V₄Zn₂O₉ (space group P1); PBE+U; a: 5.106 Å; b-axis length: 5.186 Å; unit-cell edge length c: 13.88 Å
ordered Cd₀.₇₅Zn₀.₂₅S₀.₅Te₀.₅ (space group R3m); DFT (PBEsol) (remark: doubtful: the gap is so narrow that the bands may be crossed or inverted); computed energy gap: 0.06 eV
Cr4RuIr4 (space group Imm2); hybrid DFT (HSE06) (remark: doubtful: the cells may differ in a second way, such as a distortion that only some of them made, so their differences needn't come from the stated change); mean density of states in a window of roughly ±0.2 eV centred on EF: 0.645 states/eV per atom
Ge3Sn8C (space group P3m1), -3% biaxial strain in the (0001) plane; hybrid DFT (HSE06); computed energy gap: 0.00 eV
ordered Ba₀.₅Sr₀.₅Co₂P₄ (space group P4/mmm), +2% biaxial strain in the (001) plane; SevenNet-l3i5 (machine-learned potential); strain energy: 6.972 meV per atom; average in-plane normal stress (+ tensile, − compressive): 3.248 GPa
In₂AgAu₃Sn₃ (space group P3m1), on the lattice of In2CuAu3Sn3; DFT (PBEsol) (remark: doubtful); mean density of states in a window of roughly ±0.2 eV centred on EF: 0.285 states/eV per atom
CdS (space group P42/mnm); DFT (PBEsol); C33: 97.33 GPa; C44: 13.14 GPa; Poisson's ratio (Voigt–Reuss–Hill average): 0.412; vs experiment: CdS (P63mc): Poisson's ratio = 0.364 (isotropic average of measured elastic constants)
ordered Mg₀.₅Zn₀.₅CuO₂ (space group Pmm2); LDA+U; magnetic moment: 0.11 μ_B/atom
COTe (space group R3m); HSE06+D3; atomic volume: 30.2 Å3/atom
Cs₃NbO₄ (space group Imm2), +1.5% biaxial strain in the (001) plane, other dimensions held; DFT (PBEsol); strain energy: 1.225 meV per atom; average in-plane normal stress (+ tensile, − compressive): 0.677 GPa
Bi₂Ge₂Se₇ (space group C2/m); mTASK; strong-absorption onset (α = 10 μm⁻¹): 1.218 eV; optical reflectance for 589 nm light: 32.94 %; RI at 589 nm: 3.325; extinction coefficient k at 589 nm: 1.062; RI at 193 nm: 1.305; extinction coefficient k at 193 nm: 1.520
CoAsS (space group P213); GW (G0W0 from PBE); computed energy gap: 1.38 eV; vs experiment: CoAsS (cobaltite, Pca21): band gap = 0.75 eV (298 K)
NiAlCl₆ (space group C2/m); HSEsol; computed energy gap: 0.98 eV
scheelite-type BaWO₄ (space group I4₁/a), +2.25% shear strain between [001] and [110]; hybrid DFT (HSE06); average nearest-neighbour interatomic distance: 1.941 Å; min. W–1NN distance: 1.782 Å; longest W–neighbour distance in the first coordination sphere: 1.784 Å
ZnSnO₃ (space group Amm2); rigid-ion Morse (force field) (remark: without LO-TO splitting); ω_max(Γ): 813 cm^-1
AuGaF5 (space group P4/n); HSE06+D3(BJ); E_form: -1.73 eV atom⁻¹
AgSnAs (space group C2); DFT (r2SCAN); atomic volume: 25.2 Å3/atom
Pt₇Ni₄ (space group P1̄), +2% biaxial strain in the (010) plane; DFT (r2SCAN); mean density of states in a window of roughly ±0.4 eV centred on EF: 1.027 states/eV per atom; spin polarization near the Fermi level: -48.04 %; maximum site-projected spin moment: 1.015 μ_B
CaCrRh₂ (space group P4/mmm), at 6 GPa; DFT (PBEsol); atomic volume: 15.2 Å3/atom
LaScAl2O6 (space group P4/mmm), at 6 GPa; r2SCAN+rVV10; atomic volume: 9.8 Å3/atom
InGa₂TeSe₂, two-dimensional (2D) nanosheet, +3% uniaxial strain in its plane, at right angles to a shortest lattice vector, other dimensions held; DFT (r2SCAN); electron effective mass: 0.17 mₑ
Au₃In₃S₃Te₂Se (space group Cm); DFT (LDA) (remark: doubtful: it includes the strain energy of another functional's geometry); E_form: -0.20 eV atom⁻¹
MgPtNiIn (space group F4̄3m), at 6 GPa; WC+SOC; mean density of states in a window of roughly ±0.2 eV centred on EF: 0.493 states/eV per atom; average band velocity magnitude at EF: 6.701 10⁵ m/s
CH₃N₃O₂Se (space group P1̄), at 4 GPa; r2SCAN+D3(BJ); a: 5.458 Å; b-axis length: 5.750 Å; unit-cell edge length c: 7.152 Å; theoretical density: 2.798 g cm⁻³; average nearest-neighbour interatomic distance: 1.264 Å; min. N–1NN distance: 1.126 Å